DFT results

hybrid DFT (HSE06) predicts that a tellurium dopant on a chlorine site (TeCl) (site 3 of 4) in SrCl4 (space group P-1) (1/24 substitution) has a theoretical gap between filled and empty levels of 1.575 eV, a net spin moment of the cell of 1 μB and a largest spin moment on one atom of 0.620 μB.
SCAN+rVV10 predicts that a boron dopant on a gallium site (BGa) in Al3GaP3As (space group Cm) (1/4 substitution) has a theoretical widest gap near the Fermi level of 1.665 eV and a theoretical gap between filled and empty levels of 1.665 eV.
DFT (r2SCAN) gives the (111) facet of manganese diantimonide (space group Pa-3) (film thickness 3.7 Å) a density of states within about 0.4 eV of the Fermi level of 0.446 states/eV per atom, a spin polarisation near the Fermi level of -28.44 % and a largest spin moment on one atom of 3.839 μB.
hybrid DFT (HSE06) predicts that a nitrogen dopant on an oxygen site (NO) (next to 1 Ti) in potassium dititanate (space group C2/m) (1/20 substitution) has a theoretical gap between filled and empty levels of 2.305 eV, a net spin moment of the cell of 1 μB and a largest spin moment on one atom of 0.640 μB.
rMS-RPBEl gives Ga2Sr3As4 (space group C2/m) a density of states within about 0.4 eV of the Fermi level of 0.082 states/eV per atom.
r2SCAN+rVV10 gives the (101) facet of CoCr2B2 (space group P4/mbm) (film thickness 7.8 Å) a theoretical band gap of 0.0 eV.
B1WC gives a lead dopant on an aluminum site (PbAl) (site 1 of 2) in AlGa3P4 (space group P3m1) (1/6 substitution) (remark: doubtful) a net spin moment of the cell of 0.500 μB and a largest spin moment on one atom of 0.060 μB.
EV93 gives a neutral cobalt vacancy defect (VCo) in CuCoMgO4 (space group Imma) (supercell of 28 atoms) (remark: doubtful: the moment doesn't fit the electron count, so bands are partly filled on this k-mesh) a net spin moment of the cell of 8.295 μB and a largest spin moment on one atom of 0.800 μB.
MS-B86bl gives a neutral copper antisite on the aluminum site (CuAl) (site 3 of 3) in Al4Cu3AgLa2 (space group P-4m2) (30-atom supercell, referenced to the pure elements) (remark: doubtful: it includes the strain energy of another functional's geometry) a formation energy of 1.0 eV.
PET-OMAD-S (machine-learned potential) predicts that a scandium dopant on a calcium site (ScCa) in In9LaCa2 (space group P4/mmm) (1/4 substitution) has a substitution energy of 0.1 eV.
r2SCAN+rVV10+SOC predicts that a zirconium dopant on a niobium site (ZrNb) in NbHf2C3 (space group P-3m1) (1/4 substitution) has a substitution energy of -0.7 eV.
r2SCAN+D3(BJ)-ATM gives the (101) facet of SnIr2Sc3 (space group P4/mmm) (film thickness 9.0 Å) a surface energy of 1.9 J/m².
SevenNet-0 (machine-learned potential) gives the (110) facet of Ge2SnTe4 (space group C2/m) (film thickness 3.9 Å) a surface energy of 0.1 J/m².
sX-LDA gives MnCo4AgSe8 (space group F-43m) a largest spin moment on one atom of 4.553 μB.
SevenNet-l3i5 (machine-learned potential) gives BaSc2Ni9 (space group R-3m) a bulk modulus of 125 GPa.
DFT-PBEsol predicts that the (10-10) surface of Sc2C (space group P-3m1) (11.4 Å film) has a work function of 2.8 eV.
hybrid DFT (HSE06) gives Ag2AlGaSTe3 (space group P1) a theoretical band gap of 1.8 eV.
DFT (r2SCAN) predicts that the (11-20) facet of B5P2AsSb2 (space group R3m) (film thickness 6.9 Å) has a mean distance to the nearest neighbour of 2.009 Å, a distance between the film's outermost nuclei of 6.132 Å and a shortest distance between two atoms of 1.900 Å.
DFT (r2SCAN) predicts that a substitutional potassium impurity at the rubidium site (10-fold site) in Rb3As2 (space group C2/c) (1 of 18 replaced) has a density of states within about 0.4 eV of the Fermi level of 0.845 states/eV per atom.
DFT (r2SCAN) gives the (110) facet of AlCa2Sr (space group P4mm) (film thickness 10.9 Å) a mean distance to the nearest neighbour of 3.349 Å, a distance between the film's outermost nuclei of 8.623 Å and a shortest distance between two atoms of 3.106 Å.
hybrid DFT (HSE06) predicts that a tin dopant on an aluminum site (SnAl) in AlTa5Si2 (space group Fmmm) (1/4 substitution) has a density of states within about 0.4 eV of the Fermi level of 0.226 states/eV per atom.
DFT (r2SCAN) predicts that the (010) surface of Ge2Si5C (space group Cm) (9.2 Å film) has a theoretical smallest direct gap of 0.279 eV.
Experiment gives LaNbO4 (C2/c) an optical gap of 4.35 eV (from a fit that allows for excitons, at an unstated temperature, by diffuse reflectance, on a powder). DFT-PBEsol gives an iron dopant on a niobium site (FeNb) in m-lanthanum niobate (1/4 substitution) a theoretical widest gap near the Fermi level of 0.808 eV and a theoretical gap between filled and empty levels of 0.602 eV.
rev-vdW-DF2 predicts that a (100) film of InSrN (around 10 Å in thickness, indices relative to the ordered structure's axes) has a work function of 3.2 eV.
DFT-PBEsol predicts that a bromine dopant on a tellurium site (BrTe) in AuBa2Te2F2 (space group P-4m2) (1/8 substitution) has a substitution energy of -1.6 eV.
GFN1-xTB (tight binding) gives a neutral carbon antisite on the silicon site (CSi) (site 2 of 2) in NbSi4C5 (space group I-4m2) (supercell of 50 atoms) a density of states within about 0.4 eV of the Fermi level of 0.342 states/eV per atom.
SOGGA predicts that the (100) facet of MoNb5Ti2 (space group I4/mmm) (film thickness 9.1 Å) has a density of states within about 0.2 eV of the Fermi level of 1.459 states/eV per atom.
r2SCAN+rVV10 predicts that ZnAgHf (space group I4mm) has a density of states within about 0.2 eV of the Fermi level of 0.721 states/eV per atom and a mean Fermi velocity of 4.816 10⁵ m/s.
PET-OMat-S (machine-learned potential) gives the (11-20) facet of CoFeTi2Sb2 (space group R3m) (film thickness 8.2 Å) a surface energy of 1.6 J/m².
Stillinger-Weber (force field) predicts that ZnCdTe2 (space group P3m1) has a volume of 31 Å³ per atom.
hybrid DFT (HSE06) gives the (11-20) facet of BiIn5Ag2Ni2 (space group P3m1) (film thickness 9.0 Å) a theoretical band gap of 0.0 eV.
r2SCAN+SOC gives a neutral germanium interstitial (Ge_i) in GaAg2SrGe (space group I4mm) (supercell of 25 atoms) a density of states within about 0.4 eV of the Fermi level of 0.318 states/eV per atom.